DFT results

compound  symmetry  system  functional  calculated lowest direct bandgap [eV]  experiment
Al$_{2}$YLaO$_{6}$  R32  -  PBEsol  4.522  -
Li2CaZrO4  P-3m1  -  PBE  0.453  -
Na2O  Fm-3m  +1.2% uniaxial strain along [111]  GW (G0W0 from PBE)  3.442  -
zinc-blende BP  -  -3% strain applied along the [110] axis  HSE06@PBE  3.782  BP (F-43m): smallest direct gap 4.25 eV (film, photo- and electroreflectance)
SrBaF$_{4}$  P4/mmm  biaxial ε$_{∥}$ = +2%, (100) plane  mBJ  9.515  -
cubic TiSrO$_{3}$  Pm$\bar{3}$m  biaxial ε$_{∥}$ = +3%, (001) plane  PBE  2.115  unstrained TiSrO3 (cubic perovskite, Pm-3m): smallest direct gap 3.75 eV
CdCa$_{3}$O$_{4}$  Cmmm  -1% strain applied along the [100] axis  HSE06@PBE  4.548  -
BaSe  Fm-3m  on the lattice of BaS  HSE06@PBE  2.781  unstrained BaSe (NaCl type, Fm-3m): smallest direct gap 3.66 eV (single crystal, 2 K, direct gap at X point)